{"formula": "boron nitride", "sg": "P-6m2, #187", "case": "sheet, 3-layer stack", "xc": "optB88-vdW", "calculated smallest direct gap [eV]": 4.439, "measured": "BN (hexagonal (layered), P63/mmc): smallest direct gap = 6.42 eV (film, 300 K, photocurrent excitation spectroscopy)"}